Li2BaO2 [P-3m1]; BEEF-vdW; calculated smallest direct gap 3.546 eV
stannite-type Cu2GeTe4Zn, ε = -4.5% along [110], all other strain components zero; HSE06; calculated smallest direct gap 0.484 eV; energy relative to the unstrained cell 17.05 meV/atom; uniaxial stress, positive in tension -4.676 GPa
GeSe [P3m1, no. 156]; rSCAN; calculated smallest direct gap 1.198 eV; vs lab value: GeSe (orthorhombic layered, Pnma): smallest direct gap = 1.21 eV (300 K, photoreflectance)
Cu2NaSe4V [P-42m, no. 111]; HISS+SOC; calculated smallest direct gap 2.233 eV; shear modulus (Hill average) 5.88 GPa; Young's modulus (Hill average) 16.01 GPa; elastic constant C11 51.31 GPa; elastic constant C12 9.47 GPa; elastic constant C13 5.92 GPa
Hg3Se5TeZn3 [P3m1, no. 156]; r2SCAN0; calculated smallest direct gap 0.589 eV
KS [P-6m2, no. 187]; PBEsol; calculated smallest direct gap 1.766 eV
ZnZrF6 [R-3], +1.6% uniaxial strain along [0001]; HSE06; calculated smallest direct gap 8.776 eV
AgO4PZn [I-4, no. 82], biaxially strained by -1.6% in the (001) plane; HSE06; calculated smallest direct gap 4.359 eV; energy relative to the unstrained cell 1.446 meV/atom; mean in-plane stress, positive in tension -0.995 GPa
InGa2AlP4 [P3m1]; evGW0@r2SCAN; calculated smallest direct gap 2.156 eV
Bi2CaMg2 [P-3m1, no. 164]; LDA; calculated smallest direct gap 0.436 eV
ordered InP0.75Sb0.25 [Amm2, no. 38]; HSE06; calculated smallest direct gap 0.324 eV
AsBaH [R3m, no. 160]; PBEsol; calculated smallest direct gap 0.982 eV
BiBr3 [C2/m, no. 12], biaxially strained by -0.5% in the (001) plane; HISS; calculated smallest direct gap 3.749 eV
PbS4Sn2Zn [Cm, no. 8]; HSE06; calculated smallest direct gap 1.831 eV; hole mass (harmonic mean over directions) 0.621 m_e; shear modulus (Hill average) 14.52 GPa; Young's modulus (Hill average) 36.66 GPa; Poisson's ratio (Hill average) 0.263; longitudinal speed of sound in a polycrystal 2.962 km/s
CsRbCd2P2 [P4mm], on the lattice of CsRbCd2As2; HSE06; calculated smallest direct gap 1.157 eV
wurtz-kesterite Cu2S4SiZn; DD-RSH-CAM; calculated smallest direct gap 3.692 eV; vs lab value: Cu2S4SiZn (wurtz-stannite, Pmn21): smallest direct gap = 3.48 eV (single crystal, E parallel to c, extrapolated to 0 K, piezoreflectance)
chalcopyrite MgN2Si, pressure: 20 GPa; GW (G₀W₀@HSE06); calculated smallest direct gap 5.476 eV; vs lab value: MgN2Si (Pna21): smallest direct gap = 6.35 eV (film, optical transmittance)
PbPt2SiTi2 [R3m, no. 160], lattice fixed to that of Ti2Pt2GeSi; r²SCAN; calculated smallest direct gap 1.368 eV
BrH2La [R-3m, no. 166], pressure: 1.5 GPa; HSE06+D3; calculated smallest direct gap 3.602 eV
Ga5Sb3Te3 [Pmm2, no. 25]; sX-LDA; calculated smallest direct gap 0.392 eV
Au4Rb4SSe2Te [Imm2, no. 44], pressure: 2 GPa; WC; calculated smallest direct gap 2.135 eV
PdPtS8Sn2 [P-1, no. 2], biaxially strained by +2.4% in the (100) plane; r2SCAN0; calculated smallest direct gap 2.299 eV
CdKNaTe2 [I-4m2, no. 119], lattice fixed to that of KNaHgTe2; HSE06; calculated smallest direct gap 1.756 eV
AlBN2 [Cm, no. 8], (100) biaxial strain, ε_∥ = +1%, ε_⊥ = 0; MN15; calculated smallest direct gap 6.301 eV
Ba2RuH6 [Fm-3m]; TPSSh; calculated smallest direct gap 3.116 eV
FrO4TaTl2 [I-42m, no. 121]; HSE06; calculated smallest direct gap 2.865 eV
GeMgS4Zn [I-4, no. 82], -1.2% uniaxial strain parallel to [110]; DD-r2SCANH; calculated smallest direct gap 4.150 eV
Br2Li4O [I4/mmm, no. 139]; DD-r2SCANH; calculated smallest direct gap 7.859 eV
magnesite (CMgO3) [R-3c, no. 167]; ωB97X; calculated smallest direct gap 13.06 eV
chalcopyrite As2GeZn; WC (remark: doubtful: the gap is so narrow that the bands may be crossed or inverted); calculated smallest direct gap 0.105 eV; vs lab value: band gap = 1.15 eV
Cl5K2Sc [P4/mmm, no. 123]; HSE06; calculated smallest direct gap 4.857 eV
CaSe4Zn3 [R3m, no. 160]; HISS+SOC; calculated smallest direct gap 2.569 eV